Simulation summary

At the PET-MAD-S 1.6 (machine-learned potential) level, Nb6 Ti1 V1 [P4/mmm] shows a G_VRH of 21.54 GPa, an E_VRH of 61.09 GPa, a C11 of 150.8 GPa, a C12 of 119.5 GPa, a C13 of 103.4 GPa and a C33 of 165.0 GPa.
According to r2SCAN+D4, C1 Cs1 [P-62m] has a calculated energy band gap of 3.29 eV.
At the HLE17 level, Be2 Cd1 Hg1 Se4 [I-4] shows a conduction-band effective mass of 0.21 m0.
At the RPA@r2SCAN level, Ga1 Li1 Pd1 Ti1 [F-43m] shows a formation enthalpy of -0.60 eV/atom.
At the CHGNet 0.3.0 (machine-learned potential) level, Heusler ScPd2Sn [Fm-3m] (+1% uniaxial strain along [001]) shows an atomic volume of 18.0 Å³ per atom. As measured, unstrained ScPd2Sn (Fm-3m) has a volume of 17.19 Å³/atom (diffraction).
According to r2SCAN-L, Al4N3P [Cm] has a mh* (harmonic average over directions) of 0.361 m0.
At the HSE06 level, HfZr2TiO8 [P-42m] (remark: doubtful: it includes the strain energy of another functional's geometry) shows a formation enthalpy of -3.55 eV/atom.
At the TM level, As1 B4 N1 P2 [Pmm2] (remark: doubtful: the gap is so narrow that the bands may be inverted) shows a conduction-band effective mass of 0.30 m0.
At the vdW-DF-cx level, Hf1 Se6 Ti1 Zr1 [P312] shows a calculated energy band gap of 0.00 eV.
At the r²SCAN level, Mo1 S3 Se1 Ti1 [Cm] (remark: doubtful: it includes the strain energy of another functional's geometry) shows a formation enthalpy of -1.02 eV/atom.
At the LDA level, Mg5 N2 Sb2 Sr1 [I4/mmm] shows a bulk elastic modulus of 81 GPa.
According to MACE-MPA-0 (machine-learned potential), Mo1 Nb1 Zr1 [I4mm] has a formation enthalpy of -0.04 eV/atom.
At the HSE06+D3(BJ) level, Cl1 Te1 V1 [C2/m] shows a formation enthalpy of -0.84 eV/atom.
According to GGA-PBEsol, C1 N1 Na1 O1 [R3m] has an atomic volume of 14.2 Å³ per atom. In experiments on it, the volume is 13.93 Å³/atom (diffraction).
According to r²SCAN, O3 Sc1 Y1 [R-3] (in the unit cell of ScInO3) has a calculated Eg^dir of 5.275 eV.
At the HSE06 level, ordered Mg0.2Cd0.8Se [R3m] (ε_biax = +2.4% in the (0001) plane) shows a softest optical mode frequency at q = 0 (negative if unstable) of 27.01 cm⁻¹.
According to r²SCAN, Mg2 Pd3 Sb1 [P-3m1] has an intrinsic resistivity at 300 K of 17.4 μΩ-cm.
At the r2SCAN+SOC level, Ga1 Pt1 Zr1 [P6_3/mmc] shows an atomic volume of 17.1 Å³ per atom.
According to GGA-PBEsol, Mg1 N1 Sc1 Zr2 [P4/mmm] has an intrinsic resistivity at 300 K of 22.5 μΩ-cm.
According to optB86b-vdW, Co1 Te1 [P6_3/mmc] has a DOS near EF (about ±0.2 eV) of 0.854 states/eV per atom and an average band velocity magnitude at EF of 3.539 10⁵ m/s.
At the r²SCAN level, Co1 Ir1 Pt1 Ti1 [Pmmm] (remark: without LO-TO splitting) shows a highest optical phonon frequency at Γ of 246 cm⁻¹.
According to HISS, Ge1 Ru1 [Pnma] has a calculated energy band gap of 0.00 eV. Measurements on Ge1 Ru1 (B20 cubic, P213) find a band gap of 0.15 eV (ceramic, electrical resistivity).
At the r²SCAN level, Al1 Ni2 W1 [P6_3/mmc] shows an atomic volume of 12.8 Å³ per atom.
According to r²SCAN, Ba1 Ni2 P2 [I4/mmm] (ε_biax = +1.2% in the (001) plane) has a DOS near EF (about ±0.2 eV) of 0.670 states/eV per atom, a ΔE vs. the undeformed cell of 2.040 meV per atom and an average in-plane normal stress (+ tensile, − compressive) of 1.425 GPa.
According to r²SCAN, Al1 C1 O1 Sc1 [P6_3mc] (+0.8% [1-100] uniaxial strain) has a softest optical mode frequency at q = 0 (negative if unstable) of 127.9 cm⁻¹, an orientation-averaged phonon thermal conductivity at 300 K of 26.29 W/mK, a lattice thermal conductivity perpendicular to the c axis at 300 K of 27.79 W/mK, a κL along the c axis at 300 K of 23.27 W/mK and a direction-averaged lattice contribution to the thermal conductivity at 300 K with every element isotopically pure of 26.30 W/mK.
At the MVS level, Ce1 Na1 Se2 [R-3m] shows a net magnetic moment μ of 0.25 μ_B/atom.
According to vdW-DF2, InAlO2 [P63/mmc] has a formation enthalpy of -2.35 eV/atom.
According to HSE06, Ag1 Al1 Hf1 Pd1 [F-43m] (at a pressure of 20 GPa) (remark: without LO-TO splitting) has a highest optical phonon frequency at Γ of 279 cm⁻¹.
According to GGA-PBEsol, Ga1 In1 S1 Te1 [Pm] has a softest optical mode frequency at q = 0 (negative if unstable) of 38.59 cm⁻¹.
According to GGA-PBEsol, La6Al2CO [Fm-3m] has a bulk elastic modulus of 67 GPa.
At the GGA-PBEsol level, Lu1 S4 Ta1 [C2/c] (remark: without LO-TO splitting) shows a highest optical phonon frequency at Γ of 434 cm⁻¹.
According to HSE06, Mg2 S5 Se1 Sn4 [Pmm2] has a density ρ of 4.585 g/cm³, an average nearest-neighbour interatomic distance of 2.715 Å, a cell length a of 3.946 Å, a b lattice parameter of 5.740 Å, a unit cell dimension c of 12.20 Å and a mean distance between the tin site and the 6 closest atoms of 2.912 Å.